crystal  symmetry  method  result  measured
Ba2FeO3Br  P4/nmm  r2SCAN+U  largest atomic moment 3.75 μB; magnetisation 0.00 T; lead of parallel spins over the best other order -145 meV per magnetic atom  -
CsNbBr₃  P6₃/mmc  HSE06  magnetic moment 0.0 μB/atom  -
monoclinic BiSbO4  C2/c  GGA-PBE  volume 14 Å³/atom  volume = 12.86 Å³/atom (293 K, diffraction)
TiW₂Al  Fm3̄m  GGA-PBE  density 11.70 g/cm³; energy above competing phases 409 meV/atom; cohesive energy 6.17 eV/atom; states at Fermi level 1.69 per eV per atom  -